Calculated properties

formula & symmetry & system & functional & volume per atom [Å³ per atom] & measured \\
\hline
hexagonal NpRhSn & P$\bar{6}$2m & - & PBE & 21.4 & - \\
rhombohedral Pa$_{4}$VSeS$_{4}$ & R3m & - & r2SCAN & 20.7 & - \\
(Se3S3)(Cl2)3 & P1 & - & r²SCAN+D4 & 33.3 & - \\
cubic Tl$_{4}$Sb$_{4}$O$_{13}$ & F$\bar{4}$3m & - & r2SCAN & 14.0 & - \\
tetragonal AgCd$_{2}$GaS$_{4}$ & I$\bar{4}$ & - & HSEsol & 22.7 & AgCd2GaS4 (Pmn21): volume = 23.30 Å³/atom (293 K, diffraction) \\
hexagonal Mn$_{2}$CoGe$_{2}$ & P$\bar{6}$m2 & - & r2SCAN & 14.6 & - \\
zinc-blende AlP & F-43m & - & r2SCAN & 20.6 & - \\
TlPb3 & Pm-3m & - & r2SCAN & 30.8 & - \\
CaFe5As3 & P21/m & - & r2SCAN & 15.2 & volume = 14.78 Å³/atom (293 K, diffraction) \\
cubic LiScPtCd & F$\bar{4}$3m & - & r2SCAN & 17.3 & - \\
tetragonal KOH·4H$_{2}$O & I4$_{1}$md & ISPIN = 1 & r²SCAN+rVV10 & 7.8 & KH9O5 (P21/c): volume = 9.34 Å³/atom (diffraction) \\
monoclinic CsAg$_{3}$Se$_{2}$ & C2/m & - & r²SCAN+rVV10 & 25.7 & - \\